DFT results

face-centered cubic Pt
functional: WC
mean atomic volume: 15 A^3/atom
experiment: volume 15.09 Å³/atom (diffraction)

GaInPSb (P222<sub>1</sub>)
functional: PET-OMAD-S (machine-learned potential)
mean atomic volume: 27 A^3/atom

SnAu<sub>5</sub> (R32)
functional: r²SCAN+D3(BJ)-ATM+SOC
mean atomic volume: 18 A^3/atom
experiment: volume 17.88 Å³/atom (diffraction)

InPd (P6/mmm)
functional: SCAN
mean atomic volume: 20 A^3/atom